PtAu (P-6m2) by DFT (PBEsol) → length of lattice vector a 2.778 Å, c 4.790 Å, density 20.33 g/cc, avg. NN distance r_NN 2.778 Å, shortest nearest-neighbor distance 2.778 Å
B2NAs (P-4m2), S substituting for As, 1 in 8 by DFT (PBE) → length of lattice vector a 2.998 Å, c 4.255 Å, ⟨d⟩ from the doped site to its 4 NNs 1.936 Å, relative change in volume per atom -1.149 %
InBP₂ (P3m1), Ge_In, substituted fraction x = 1/9 by DFT (r2SCAN) → length of lattice vector a 3.620 Å, c 6.296 Å, ⟨d⟩ from the doped site to its 4 NNs 2.333 Å, relative change in volume per atom -1.480 %
Al₇P₂As₅ (R3m), S_As (site 4 of 5), substituted fraction x = 1/15 by DFT (r2SCAN) → length of lattice vector a 3.966 Å, c 67.98 Å, ⟨d⟩ from the doped site to its 4 NNs 2.446 Å, relative change in volume per atom -0.700 %
SnGeSe₂ (Pmc2₁) by rVV10 → length of lattice vector a 4.088 Å, b-axis length 4.576 Å, c 11.55 Å, density 5.371 g/cc, avg. NN distance r_NN 2.668 Å, average layer-to-layer distance 5.773 Å
Co₃NiSi₈ (Pmmm), Zn_Co (site 2 of 2), substituted fraction x = 1/6 by DFT-LDA → length of lattice vector a 3.790 Å, b-axis length 5.331 Å, c 7.546 Å, ⟨d⟩ from the doped site to its 8 NNs 2.422 Å, relative change in volume per atom 2.648 %
PtS2 (P-3m1), Cl substituting for S, under -0.8% of biaxial strain in the (0001) plane, 1 in 18 by PBE+D3(BJ) → length of lattice vector a 3.555 Å, c 4.896 Å, ⟨d⟩ from the doped site to its 3 NNs 2.558 Å, relative change in volume per atom 1.408 %
HgZnS₂ (R3m) by DFT (r2SCAN) → length of lattice vector a 3.978 Å, c 19.85 Å
TaNb₃AsP₃ (Cm), O_P (site 3 of 3), substituted fraction x = 1/9 by DFT (r2SCAN) → length of lattice vector a 11.93 Å, b-axis length 3.310 Å, c 6.723 Å, ⟨d⟩ from the doped site to its 6 NNs 2.441 Å, relative change in volume per atom -2.296 %
Ag₄Br₃Cl (Pm-3m), Pb_Ag (next to 6 Br), substituted fraction x = 1/16 by DFT (PBE) → length of lattice vector a 5.898 Å, ⟨d⟩ from the doped site to its 6 NNs 3.051 Å, relative change in volume per atom 5.754 %
WN (P6₃mc) by DFT (PBE) → length of lattice vector a 2.918 Å, c 6.457 Å, density 13.80 g/cc, avg. NN distance r_NN 2.005 Å, shortest nearest-neighbor distance 2.005 Å; vs experiment: WN (hexagonal, P-6m2): density = 15940 kg/m³, or 15.94 g/cm³
SbPO4 (P21/m), Sn substituting for P, 1 in 4 by PBE+D3(BJ) → length of lattice vector a 4.786 Å, b-axis length 6.897 Å, c 5.177 Å, ⟨d⟩ from the doped site to its 4 NNs 1.992 Å, relative change in volume per atom 4.554 %
ferroelectric orthorhombic ZrO₂ by DFT (PBEsol) → length of lattice vector a 5.258 Å, b-axis length 5.054 Å, c 5.073 Å; vs experiment: a = 5.26, b = 5.068, c = 5.077 Å (diffraction, on the paper's own axes)
Hf₂ZrTiO₈ (P2) by DFT (PBE) → length of lattice vector a 5.595 Å, b-axis length 5.601 Å, c 5.922 Å, density 6.330 g/cc, avg. NN distance r_NN 2.018 Å, angle β between the conventional lattice vectors a and c 118.1 °
fcc Pd, Ag_Pd, substituted fraction x = 1/27 by DFT (PBE) → length of lattice vector a 3.950 Å, ⟨d⟩ from the doped site to its 12 NNs 2.800 Å, relative change in volume per atom 0.541 %
Mo4S3Te5 (Cm), Se substituting for S (site 3 of 3), 1 in 6 by r2SCAN+rVV10 → length of lattice vector a 28.35 Å, b-axis length 3.406 Å, c 5.887 Å, ⟨d⟩ from the doped site to its 3 NNs 2.548 Å, relative change in volume per atom 0.761 %